Calculations on InScO2 [R-3m] with DFT-LDA (remark: without LO-TO splitting) yield a highest Γ-point phonon frequency of 611 cm-1.
With r2SCAN meta-GGA, we obtain for InAl3Sb2P2 [P3m1] (+1% uniaxial strain along [1-100]) (remark: without LO-TO splitting) a highest Γ-point phonon frequency of 435 cm-1.
With r2SCAN meta-GGA, we obtain for CrGe2 [#180] (remark: without LO-TO splitting) a highest Γ-point phonon frequency of 292 cm-1.
Calculations on Fe4PtNi [Cmmm] with r2SCAN meta-GGA (remark: without LO-TO splitting) yield a highest Γ-point phonon frequency of 299 cm-1.
With DFT-LDA, we obtain for rocksalt lead(II) selenide (+2.4% (110) biaxial strain, out-of-plane dimension fixed) (remark: without LO-TO splitting) a highest Γ-point phonon frequency of 42 cm-1. As measured, unstrained PbSe (Fm-3m) has a zone-centre TO phonon of 5.4 meV (far-infrared reflection).
With WC, we obtain for chalcopyrite zinc silicon nitride (remark: without LO-TO splitting) a highest Γ-point phonon frequency of 890 cm-1.
Calculations on Sc2In3Ga3N8 [P3m1] with r2SCAN meta-GGA (remark: without LO-TO splitting) yield a highest Γ-point phonon frequency of 707 cm-1.
Calculations on NbRh2Hg [I4/mmm] with SevenNet-l3i5 (machine-learned potential) (remark: doubtful: it relaxed to a cell whose proportions differ from the given one's by over 8%; without LO-TO splitting) yield a highest Γ-point phonon frequency of 166 cm-1.
Calculations on scandium mononitride (ScN) [#187] with PET-OMAD-S (machine-learned potential) (remark: without LO-TO splitting) yield a highest Γ-point phonon frequency of 308 cm-1. Experimentally, ScN (Fm-3m) has a highest zone-centre phonon of 340.7 cm⁻¹ (film, spectroscopic ellipsometry).
With r2SCAN+D3(BJ), we obtain for MgLa2SiO6 [#148] (remark: without LO-TO splitting) a highest Γ-point phonon frequency of 785 cm-1.
Calculations on Ti2PdSi2 [P4/mbm] with PET-OMat-S (machine-learned potential) (remark: without LO-TO splitting) yield a highest Γ-point phonon frequency of 471 cm-1.
With r2SCAN+D3(BJ), we obtain for bromine(V) fluoride (BrF5) [#36] (remark: without LO-TO splitting) a highest Γ-point phonon frequency of 671 cm-1.
Calculations on InGaAlSb3 [#9] with GGA-PBEsol (remark: without LO-TO splitting) yield a highest Γ-point phonon frequency of 309 cm-1.
With PET-OMat-S+D3(BJ) (machine-learned potential), we obtain for YScIn2N4 [#10] (remark: without LO-TO splitting) a highest Γ-point phonon frequency of 592 cm-1.
With r2SCAN+D4, we obtain for Ba2SeH2 [#164] (remark: without LO-TO splitting) a highest Γ-point phonon frequency of 761 cm-1.
Calculations on IO2F [Cc] (+2% biaxial strain in the (010) plane) with PET-OMat-S+D3(BJ) (machine-learned potential) (remark: without LO-TO splitting) yield a highest Γ-point phonon frequency of 855 cm-1.
Calculations on caesium nitrate (CsNO3) [#59] (-1% (100) biaxial strain) with SOGGA (remark: without LO-TO splitting) yield a highest Γ-point phonon frequency of 1425 cm-1.
Calculations on Li4SrSb2 [#166] with GGA-PBEsol (remark: without LO-TO splitting) yield a highest Γ-point phonon frequency of 391 cm-1.
Calculations on Hg3S2Te [#186] with Stillinger-Weber (force field) (remark: without LO-TO splitting) yield a highest Γ-point phonon frequency of 338 cm-1.
Calculations on Rh2In3 [P-3m1] with PET-OMat-S (machine-learned potential) (remark: without LO-TO splitting) yield a highest Γ-point phonon frequency of 186 cm-1.
Calculations on AgIn3As2Se2 [#115] with GGA-PBEsol (remark: without LO-TO splitting) yield a highest Γ-point phonon frequency of 219 cm-1.
Calculations on Rb5AuO2Te [#123] with PET-OMAD-S (machine-learned potential) (remark: without LO-TO splitting) yield a highest Γ-point phonon frequency of 584 cm-1.
With GGA-PBEsol, we obtain for CdAl4As4Se [#160] (remark: without LO-TO splitting) a highest Γ-point phonon frequency of 382 cm-1.
With GGA-PBEsol, we obtain for GaAl2P3 [Imm2] (remark: without LO-TO splitting) a highest Γ-point phonon frequency of 440 cm-1.
With HSE06+D3, we obtain for AgBS2 [#15] (-1% (001) biaxial strain) (remark: without LO-TO splitting) a highest Γ-point phonon frequency of 847 cm-1.
With SevenNet-0+D3(BJ) (machine-learned potential), we obtain for In2Ga2Se3Te [#8] (+2% (100) biaxial strain) (remark: without LO-TO splitting) a highest Γ-point phonon frequency of 242 cm-1.
With DFT-LDA, we obtain for γ-molybdenum monocarbide (remark: without LO-TO splitting) a highest Γ-point phonon frequency of 626 cm-1.
Calculations on Hg2Zn5S4Se3 [#160] with Stillinger-Weber (force field) (remark: without LO-TO splitting) yield a highest Γ-point phonon frequency of 451 cm-1.
Calculations on In4PAsN2 [#111] with GGA-PBEsol (remark: without LO-TO splitting) yield a highest Γ-point phonon frequency of 441 cm-1.
Calculations on NiZrO3 [R-3] with HSE06 hybrid DFT (remark: without LO-TO splitting) yield a highest Γ-point phonon frequency of 673 cm-1.
Calculations on thortveitite (Sc2Si2O7) [C2/m] (-0.5% uniaxial strain along [001]) with GGA-PBEsol (remark: without LO-TO splitting) yield a highest Γ-point phonon frequency of 1131 cm-1.
Calculations on Y8Si5C [I-4] with PET-OMat-S (machine-learned potential) (remark: without LO-TO splitting) yield a highest Γ-point phonon frequency of 352 cm-1.